Within rev-vdW-DF2, CuTe in Fm3̄m is found to have a formation energy of 0.01 eV/atom. When CuTe (Pmmn) is measured, the formation enthalpy is -23.19 kJ/mol (powder, 298 K, high-speed emf).

Within PBEsol, In3AlAs3Bi in R3m is found to have a formation energy of -0.11 eV/atom.

Within PBEsol, IrCoAl₂ in I4/mmm is found to have a formation energy of -0.75 eV/atom.

Within PBE, 18R-ZnS in R3m is found to have a formation energy of -0.80 eV/atom. Experiment gives ZnS (sphalerite, F-43m) a formation enthalpy of -206 kJ/mol (298 K).